AlNb5Sn2 (space group I4/mcm) | r2SCAN meta-GGA | density: 8.19 g/cm³ | energy above competing phases: -29 meV/atom | cohesive energy: 5.57 eV/atom | states at Fermi level: 0.57 per eV per atom
Au7Hg (space group Fm-3m) | r2SCAN+rVV10 | bulk modulus: 154 GPa
RbTbTe2 (space group R-3m) | r2SCAN+rVV10 (remark: 4f moments left out) | magnetic moment: 0.00 μB/atom
BiS2Sc (space group C2/c) | r2SCAN+rVV10 | shear modulus: 20 GPa | Young's modulus: 55 GPa
Li5O5Sb (space group C2/c) | r2SCAN meta-GGA | magnetic moment: 0.00 μB/atom
Cu8Ir8MgO48Sr15 (space group P1) | r2SCAN meta-GGA | density: 7.03 g/cm³ | energy above competing phases: 29 meV/atom | cohesive energy: 4.95 eV/atom
S2Sb3 (space group R-3m) | r2SCAN+rVV10 | volume: 25.7 Å³/atom
Ga2O6Sr3 (space group I4/mmm) | HSE06+D3 | volume: 13.2 Å³/atom
(110) α-molybdenum disilicide surface | RPBE | adsorption energy of O by RPBE: -0.58 eV | adsorption energy of C by RPBE: 1.94 eV | adsorption energy of C less that of O by RPBE: 2.53 eV
Co3Mn5 (space group P4/mmm) | r2SCAN meta-GGA | bulk modulus: 137 GPa
(10-10) PdTc3 surface (space group P63/mmc) | r2SCAN meta-GGA | work function: 4.67 eV
ZnAlPSe (space group R3m) | r2SCAN+rVV10 | formation energy: -0.77 eV/atom
Ru3Sn (space group P4/mmm) | r2SCAN meta-GGA (remark: the magnetic order is undecided) | magnetic moment: 0.00 μB/atom
AlSr4Zn3 (space group Pmm2) | r2SCAN meta-GGA | largest atomic moment: 0.04 μB | magnetisation: 0.03 T | size of the spin polarisation at Fermi level: 1 %
Rb2S2SeSi (space group C2/m) | r2SCAN+rVV10 | magnetic moment: 0.00 μB/atom
(10-1) STa6 surface (space group C2/c) | r2SCAN meta-GGA | work function: 3.82 eV
Be4CdTe5 (space group I-4m2), In_Cd center | the study of a defect (r2SCAN+rVV10, against HSE06's band edges) | defect's formation energy in mid-gap, under the growth that favours it: 0.80 eV | defect's formation energy in mid-gap on its cheapest site, under the growth that favours it: 0.80 eV
Ag2GeHgS2Te2 (space group C2) | r2SCAN meta-GGA | formation energy: -0.20 eV/atom
Ag2Se3Si (space group Cmc21) | r2SCAN meta-GGA | magnetic moment: 0.00 μB/atom
Mg2N2Sr (space group P-3m1) | r2SCAN+rVV10 | volume: 14.2 Å³/atom
chalcopyrite In0.5Ga0.5P | an optimally tuned hybrid (PBE-based, with a spin-orbit correction) | calculated excess of the least direct gap over the band gap, by the optimally tuned hybrid: 0.00 eV
Bi2CuFeO6 (space group R3) | HSE06 hybrid DFT | magnetic moment: 0.30 μB/atom
PbGeS2 (space group P21/c), (010) surface | r2SCAN+rVV10 | surface energy: 0.26 J/m2
As2GeSe4 (space group R-3m) | a fit to the RPA's screening (on r2SCAN's bands) | inverse range of the screening: 1.23 Å⁻¹
Al11NO15 (space group P1) | r2SCAN meta-GGA | calculated band gap: 5.05 eV
(102) Al2GeTe surface (space group I-42d) | r2SCAN meta-GGA | surface energy: 0.72 J/m2
iron selenide (space group I4/mmm) | r2SCAN+rVV10 | volume: 24.8 Å³/atom [lab value: FeSe (P4/nmm): volume 19.66 Å³/atom (295 K, diffraction)]
P2SiTc3Zr3 (space group P-62m) | r2SCAN meta-GGA | bulk modulus: 213 GPa
STi3 (space group Cmcm), NM calculation | r2SCAN meta-GGA | volume: 15.0 Å³/atom
SbOBr (space group P4/nmm) | HSE06+D3 | magnetic moment: 0.00 μB/atom
(2-1-12) BaGeO6Te surface (space group P312) | r2SCAN meta-GGA | surface energy: 0.86 J/m2
(110) GeHgK2Te4 surface (space group I-42m) | r2SCAN+rVV10 (remark: may be polar) | surface energy: 0.62 J/m2